1. ZrTaBC in Cmcm: DFT-r2SCAN volume 12.3 Å³ per atom
2. La2ZrO5 in Pnma: DFT-r2SCAN volume 16.5 Å³ per atom
3. Mg3Ag2Si2 in I-42d: r²SCAN+rVV10 volume 18.1 Å³ per atom
4. Al2SiS2 in P-3m1: r²SCAN+D4 volume 21.7 Å³ per atom
5. Ru3Ta7O20 in Cmmm: DFT-r2SCAN volume 11.5 Å³ per atom
6. Ca3Al2Sn2SiO12 in I4122, no spin: DFT-r2SCAN volume 11.8 Å³ per atom
7. Mg3Mo7O24 in R3: r²SCAN+U volume 18.2 Å³ per atom
8. PbAl2S3 in P-31m: DFT-r2SCAN volume 25.0 Å³ per atom
9. LaSc2O4 in C2/m: DFT-r2SCAN volume 12.8 Å³ per atom
10. Na2CdO2 in C2/c: DFT-r2SCAN volume 14.9 Å³ per atom
11. AlTi15O32 in P-4m2: r²SCAN+U volume 11.4 Å³ per atom
12. Cs18Ti4O17 in P-1: DFT-r2SCAN volume 25.8 Å³ per atom
13. Sr3In4Ga2As6 in C2/m: DFT-r2SCAN volume 27.2 Å³ per atom
14. SiSe2 in Fdd2: r²SCAN+D4 volume 27.7 Å³ per atom; vs experimental value: SiSe2 (Ibam): volume = 28.25 Å³/atom (diffraction)
15. ScHfMo3C5 in Pmn21: DFT-r2SCAN volume 11.0 Å³ per atom
16. Sr3SnF2 in Cmcm: r²SCAN+rVV10 volume 27.3 Å³ per atom